Task: estimate the MACE-MPA-0 (machine-learned potential) result for In3STe2 (P-3m1) (remark: without LO-TO splitting).
Answer: highest-frequency Γ mode without LO–TO splitting 109 cm^-1

Q: What does rev-vdW-DF2 give for ordered W0.5Mo0.5S2 (Pm) (biaxially strained by +1.5% in the (001) plane)?
A: The harmonic average of the effective mass of holes over crystal directions is 0.659 mₑ, the energy relative to the unstrained structure is 6.964 meV/atom and the mean biaxial stress (tension positive) is 4.044 GPa.

Q: What does HSE06@PBE give for AlAsGa2P2 (P3m1) (+2% uniaxial deformation along [1-100])?
A: The calculated band gap E_g is 2.1 eV.

Experimentally, AlO4Ta (C2/m) at ambient pressure has a volume of 11.73 Å³/atom (diffraction).
Task: estimate the PET-OMat-S+D3(BJ) (machine-learned potential) result for AlO4Ta (P-4m2) (under 4 GPa).
Answer: volume 10 Å³ per atom

Task: estimate the GGA-PBEsol result for Ni2Pd (Immm) (biaxially strained by +1% in the (010) plane).
Answer: volume 12 Å³ per atom

Q: What does PBE+D3(BJ) give for MoReS3Se (P3m1)?
A: The formation enthalpy is -0.6 eV/atom.

Task: estimate the GGA-PBE result for Mo6TaTi (P4/mmm).
Answer: lattice parameter a 4.493 Å, lattice constant c 6.356 Å, D_calc 10.41 g/cm³, average nearest-neighbor distance 2.749 Å, shortest Ti nearest-neighbour distance 2.745 Å and maximum distance from Ti to its first-shell neighbors 2.745 Å

Task: estimate the GGA-PBE result for BaO6PbZr2 (Pmm2) (biaxially strained by +3% in the (001) plane) (remark: doubtful).
Answer: harmonic average of the effective mass of holes over crystal directions 1.703 mₑ